When LiZnN (space group Pnma) is calculated with HSE06, the theoretical bandgap is 1.99 eV. When LiZnN (F-43m) is measured, the band gap is 1.91 eV (at an unstated temperature).
We ran G0W0 with spin-orbit coupling on cesium hexabromoselenate (Cs2SeBr6) (space group #225) and found that its theoretical bandgap is 3.15 eV.
We ran HSE06 on β-MgAgSb (space group P4/nmm) and found that its theoretical bandgap is 0.00 eV. Experiment gives MgAgSb (I-4c2) a band gap of 0.16 eV (estimate from experiment).
We ran HSE06 on arsenic(III) oxide (As2O3) (space group #160) and found that its theoretical bandgap is 4.40 eV. Experiment gives As2O3 (phase not stated) a band gap of 4.0 eV (approximate value).
We ran r2SCAN+rVV10 on KAu2P3 (potassium gold phosphide) (space group #15) and found that its theoretical bandgap is 0.92 eV.
We ran HSE06 on Na4Cu2S3 (sodium copper sulfide) (space group #12) and found that its theoretical bandgap is 2.48 eV.
We ran r2SCAN+rVV10 on Cs3Co2Fe2O8 (space group P-4) and found that its theoretical bandgap is 0.13 eV.
We ran HSE06 on Cu2AlBS4 (space group #121) and found that its theoretical bandgap is 2.57 eV.
When BaHfCl6 (barium hafnium chloride) (space group #216) is calculated with HSE06, the theoretical bandgap is 5.05 eV.
When SrLa2ZnO5 (strontium lanthanum zinc oxide) (space group #140) is calculated with PBE, the theoretical bandgap is 3.29 eV.
We ran HSE06 on RbAg3S2 (rubidium silver sulfide) (space group #164) and found that its theoretical bandgap is 2.77 eV.
When Y2SiBr2 (space group #166) is calculated with HSE06, the theoretical bandgap is 0.42 eV.